First-principles data

Calculations on ZnSO4·7H2O (space group P212121) with vdW-DF-cx yield a lattice constant a of 6.690 angstrom, a lattice parameter b of 11.839 angstrom and a length of lattice vector c of 12.021 angstrom.
With PBE+D3, we obtain for spinel Cr<sub>2</sub>HgSe<sub>4</sub> (remark: D3 may have made this false) a longitudinal sound velocity of 3.96 km s⁻¹, a transverse sound velocity v<sub>t</sub> of 1.86 km s⁻¹ and a Debye temperature θ<sub>D</sub> of 220 K. When it is measured, the Debye temperature is 540 K (spinel, high temperature range).
With MS2, we obtain for Heusler-type Mn<sub>3</sub>Si a net magnetization of 0.75 μB/atom.
Calculations on Tl-2212 (Ba<sub>2</sub>CaCu<sub>2</sub>O<sub>8</sub>Tl<sub>2</sub>) with r2SCAN+rVV10 yield a cell volume per atom of 14.6 Å³/atom. Experimentally, it has a volume of 14.52 Å³/atom (diffraction).
Calculations on cubic B<sub>6</sub>Nd (space group Pm-3m) with revTPSS yield a cell volume per atom of 9.9 Å³/atom. Experiment gives it a volume of 10.05 Å³/atom (diffraction).
With HSE, we obtain for sigma-AlTa<sub>2</sub> a cell volume per atom of 16.9 Å³/atom.
With revPBE+D3, we obtain for C15 Pt<sub>2</sub>Tm a cell volume per atom of 17.8 Å³/atom. Experiment gives it a volume of 17.97 Å³/atom (diffraction).
With revTPSS, we obtain for scheelite-type BaO<sub>4</sub>W a cell volume per atom of 16.9 Å³/atom.
With SCAN, we obtain for delafossite AgInO<sub>2</sub> (space group R-3m) a cell volume per atom of 14.7 Å³/atom. In the lab, it shows a volume of 14.63 Å³/atom (diffraction).
With r2SCAN+D3, we obtain for alpha-O<sub>8</sub>W<sub>2</sub>Zr (remark: D3 may have made this false) a K<sub>0</sub> of 100 GPa. Experiment gives it a bulk modulus of 104.3 GPa (0 K, resonant ultrasound).
Calculations on orthorhombic GeIr (space group Pnma) with HSE yield a ΔH<sub>f</sub> of -0.45 eV atom⁻¹. In experiments on it, the formation enthalpy is -66.21 kJ/mol (direct synthesis calorimetry).
With BLYP, we obtain for cyanospinel C<sub>4</sub>CdK<sub>2</sub>N<sub>4</sub> a ΔH<sub>f</sub> of -0.18 eV atom⁻¹.